DFT results

Task: estimate the PBEsol+D3(BJ) result for ZnK₂MgH₄F₂ (I4/mmm) (remark: doubtful: the cell and its end members may not have kept one structure).
Answer: energy of mixing from MgK2ZnF6 and MgK2ZnH6 in the Fm-3m structure -0.525 meV/atom

Task: estimate the PBEsol+D3(BJ) result for InSbO₃ (Pna2₁).
Answer: hole mass (harmonic mean over directions) 1.467 m_e

Q: What does hybrid DFT (HSE06) give for AlMn (Pm3̄m) (+0.8% biaxial strain parallel to (110))?
A: The lowest optical phonon at the zone centre (negative if imaginary) is 271.1 cm⁻¹.

Q: What does DFT (r2SCAN) give for W₂N (P6₃/mmc) (+4.5% biaxial strain parallel to (101̄0))?
A: The density of states within about 0.2 eV of the Fermi level is 0.533 states/eV per atom and the mean in-plane stress, positive in tension is 21.78 GPa.

Q: What does DFT (r2SCAN) give for Ga6P2AsSb3 (P3m1) (+2.4% uniaxial strain along [0001])?
A: The lattice constant a is 4.112 Å, the lattice constant c is 20.70 Å, the density is 5.044 g/cm³, the mean distance to the nearest neighbour is 2.497 Å, the shortest distance from Ga to its first shell of neighbours is 2.394 Å and the longest distance from Ga to its first shell of neighbours is 2.704 Å.

Task: estimate the DFT (PBEsol) result for TlInPd2F6 (Fm-3m).
Answer: shear modulus (Hill average) 17.86 GPa, Young's modulus (Hill average) 50.02 GPa, highest zone-centre vibration of the computed cell 447.6 cm⁻¹, energy of mixing from TlPdF3 and InPdF3 in the Pm-3m structure -0.117 meV/atom, Poisson's ratio (Hill average) 0.401 and longitudinal speed of sound in a polycrystal 3.925 km/s

Q: What does PET-OMat-S (machine-learned potential) give for WAlCN (P3m1)?
A: The shear modulus (Hill average) is 58.86 GPa, the Young's modulus (Hill average) is 161.4 GPa, the elastic constant C11 is 317.9 GPa, the elastic constant C12 is 179.0 GPa, the elastic constant C13 is 114.8 GPa and the elastic constant C33 is 424.4 GPa.

Q: What does BLYP give for In₂PtSc₃ (P4/mmm)?
A: The volume is 22 Å³/atom.

Q: What does DFT (LDA) give for Zn₂Pb₂SSe₃ (R3m)?
A: The formation energy is -0.5 eV/atom.

Q: What does DFT (PBEsol) give for GaNa₄I₅ (I4/m) (remark: without LO-TO splitting)?
A: The highest zone-center phonon frequency is 137 cm-1.

Q: What does HSEsol+SOC give for tetragonal LiYO2 (I41/amd)?
A: The volume is 12 Å³/atom.
In the lab, LiYO2 (P21/c) shows a volume of 12.87 Å³/atom (diffraction).

Q: What does r2SCAN+D3(BJ) give for B₂PAs (I4̄2d) (-4.5% axial strain along [110] at fixed cross-section)?
A: The lowest optical phonon at the zone centre (negative if imaginary) is 224.1 cm⁻¹.

Q: What does optB88-vdW give for Ag₂LaCaAs₂ (P3̄m1) (lattice parameters set to CaLaPd₂As₂ values)?
A: The density of states within about 0.2 eV of the Fermi level is 0.353 states/eV per atom.

Q: What does PET-OMAD-S (machine-learned potential) give for Cu₄Cd (I4/m)?
A: The shear modulus (Hill average) is 36.02 GPa, the Young's modulus (Hill average) is 99.05 GPa, the elastic constant C11 is 174.3 GPa, the elastic constant C12 is 95.80 GPa, the elastic constant C13 is 124.8 GPa and the elastic constant C33 is 147.6 GPa.

Q: What does DFT (PBEsol) give for Ba₃S₂Se (P3̄m1)?
A: The long-wavelength refractive index (mean over directions) is 2.274 and the birefringence (extraordinary less ordinary index) is -0.003.

Q: What does evGW0@r2SCAN give for TlScLi₂S₂Se₂ (P1)?
A: The calculated smallest direct gap is 3.523 eV.

Task: estimate the DFT (r2SCAN) result for Zn₃CdS₄ (P4̄3m).
Answer: formation energy -0.9 eV/atom

Q: What does DFT (PBEsol) give for La2LuSnN (P4/mmm)?
A: The bulk modulus is 81 GPa.

Task: estimate the PBEsol+D3 result for Rb4AuHCl2 (P2/m) (remark: doubtful).
Answer: hole mass (harmonic mean over directions) 3.242 m_e

Task: estimate the r2SCAN+SOC result for MoTiW₂Te₈ (P6̄m2) (+0.75% [112̄0] uniaxial strain).
Answer: calculated band gap 0.0 eV

Task: estimate the DFT (PBEsol) result for SbNO (I2₁2₁2₁).
Answer: elastic Debye temperature 186.6 K

Q: What does DFT (PBEsol) give for Al₂V₃Ti₃C₄ (P3̄m1)?
A: The bulk modulus is 185 GPa.

Task: estimate the DFT (PBEsol) result for Ga₅SbAs₄ (I4̄m2).
Answer: formation energy -0.3 eV/atom

Q: What does DFT (r2SCAN) give for Rh₅Ti (Cmmm)?
A: The lattice constant a is 3.803 Å, the lattice constant b is 11.50 Å, the lattice constant c is 3.814 Å, the density is 11.20 g/cm³, the mean distance to the nearest neighbour is 2.682 Å and the shortest distance from Ti to its first shell of neighbours is 2.678 Å.

Q: What does PET-OMat-S (machine-learned potential) give for MnTa₄ (I4/m)?
A: The lowest optical phonon at the zone centre (negative if imaginary) is 110.0 cm⁻¹.

Task: estimate the MACE-MPA-0 (machine-learned potential) result for Ge₂MnTe₄ (C2/m).
Answer: bulk modulus 33 GPa

Task: estimate the DFT (r2SCAN) result for ZnRuZr₂ (P4/mmm) (lattice parameters set to Ti₂RuZn values).
Answer: density of states within about 0.2 eV of the Fermi level 0.378 states/eV per atom, mean Fermi velocity 4.516 10⁵ m/s, Drude plasma energy (mean over directions) 4.547 eV, Drude plasma energy (in the basal plane) 4.735 eV, Drude plasma energy (along c) 4.146 eV and resistivity times mean free path, ρλ (mean over directions) 14.28 10⁻¹⁶ Ω m²

Q: What does hybrid DFT (HSE06) give for Ba2CN2O (R-3m)?
A: The volume is 20 Å³/atom.

Task: estimate the SevenNet-0 (machine-learned potential) result for Mg2CdAu3Zn2 (Immm) (remark: without LO-TO splitting).
Answer: highest zone-center phonon frequency 193 cm-1

Task: estimate the DFT (r2SCAN) result for GaInAg₂ (P4/mmm) (lattice parameters set to Mg₂InGa values).
Answer: density of states within about 0.2 eV of the Fermi level 0.381 states/eV per atom

Task: estimate the EAM (force field) result for Ag2CuAl9 (P-3m1).
Answer: volume 16 Å³/atom

Q: What does MACE-MPA-0 (machine-learned potential) give for RbScMnCl6 (P312) (remark: without LO-TO splitting)?
A: The highest zone-center phonon frequency is 270 cm-1.